Simulation summary

Formula, Symmetry, Case, Method, Remark, Result, observed
TiSnO4, "P2/c, monoclinic", "gap: HSE06, wavelength: 589, thickness: 500", DFT (r2SCAN), -, theoretical EP at the smallest direct gap 0.02 eV, -
α-B2O3, -, -, r²SCAN+rVV10, without LO-TO splitting, highest-frequency Γ mode without LO–TO splitting 1471 cm^-1, -
CaZn2O3, "Pmn21, orthorhombic", -, hybrid DFT (HSE06), -, theoretical band gap 3.4 eV, -
Y3Tc3Ga8, "Immm, orthorhombic", -, DFT (r2SCAN), -, density 7.45 g/cm³; energy relative to competing phases 57 meV atom⁻¹; cohesive energy of the solid 4.38 eV per atom; DOS(EF) 0.44 per eV per atom, -
Lu6FeSb2, "P-62m, hexagonal", -, DFT (PBEsol), -, average volume per atom 24 Å^3/atom, volume = 24.87 Å³/atom (diffraction)
O3-NaRhO2, -, -, DFT (r2SCAN), -, formation energy from the elements -1.4 eV per atom, -
Na5Sb2H, "P4mm, tetragonal", -, DFT (PBEsol), -, average volume per atom 26 Å^3/atom, -
ZrVO3(PO4), "P213, cubic", -, DFT (r2SCAN), -, net magnetic moment μ 0.0 μB per atom, -
LiNbO2F2, I-4m2, -, hybrid DFT (HSE06), -, theoretical direct band gap 4.32 eV, -
K2IrTlH6, "Fm-3m, cubic", -, r²SCAN+rVV10, -, formation energy from the elements -0.3 eV per atom, -
HfS2, "Pnma, orthorhombic", -, r²SCAN+rVV10, without LO-TO splitting, highest-frequency Γ mode without LO–TO splitting 406 cm^-1, "HfS2 (1T, P-3m1): highest zone-centre phonon = 337.4 cm⁻¹ (single crystal, 300 K, Raman scattering)"
LuAu3, "I4/mmm, tetragonal", -, DFT (PBEsol), -, logarithmically averaged phonon energy ħω_log 7.5 meV; λep⟨(ħω)²⟩ 29 meV², -
Ca4N2S, "Fd-3m, cubic", "gap: own, wavelength: 589, thickness: 500", "r²SCAN with independent particles and r²SCAN's gap, at long wavelengths", -, independent-particle refractive index in the long-wavelength limit 2.19; zero-frequency birefringence at the independent-particle level 0.000, -
LaAcAl2O6, P4/mmm, "temperature: 300, grain: 20", DFT (r2SCAN), -, "r2SCAN-BTE phonon thermal conductivity at 300 K, maximised over all directions 12.36 W m-1 K-1; isotopically pure average lattice thermal conductivity at 300 K (r2SCAN, BTE) 11.87 W m-1 K-1; proportion of heat-carrying phonon scattering due to four-phonon interactions in an r2SCAN BTE calculation at 300 K 7 %; κ-weighted median phonon MFP (r2SCAN, BTE, 300 K) 5.9 nm", -
Co2CuGe, "I4/mmm, tetragonal", -, DFT (r2SCAN), -, net magnetic moment μ 0.0 μB per atom, -
KCrTe2, "R-3m, rhombohedral", -, hybrid DFT (HSE06), -, theoretical band gap 0.7 eV, -